First-principles data

- BiSbSe2Te, neutral Sb vacancy in a sheet, 20-atom cell: PBE (remark: doubtful) work function Φ 5.52 eV
- Be3ZnO4 (space group Amm2), (010) surface, 10.2 Å film: PBE+D3 work function Φ 4.50 eV
- Hf2TiC3 (space group P-3m1), (10-10) surface, 11.1 Å film: LDA work function Φ 3.88 eV
- FeB, (010) film, about 7 Å thick, with Co for the outermost Fe: PBE work function Φ 5.19 eV
- rock-salt TaC (110), 4.7 Å film: r2SCAN work function Φ 4.14 eV; vs measured: TaC (Fm-3m): work function = 4.38 eV
- IrCuAl₄ (100) (space group I422), 9.1 Å film: PBE work function Φ 4.23 eV
- Ti₂SiGe, (010)-oriented film, about 7 Å thick (on the ordered crystal's own axes), with Pt for the outermost Ge: PBEsol work function Φ 4.07 eV
- TaVC (11-20) (space group P3m1), 7.5 Å film: r2SCAN work function Φ 3.51 eV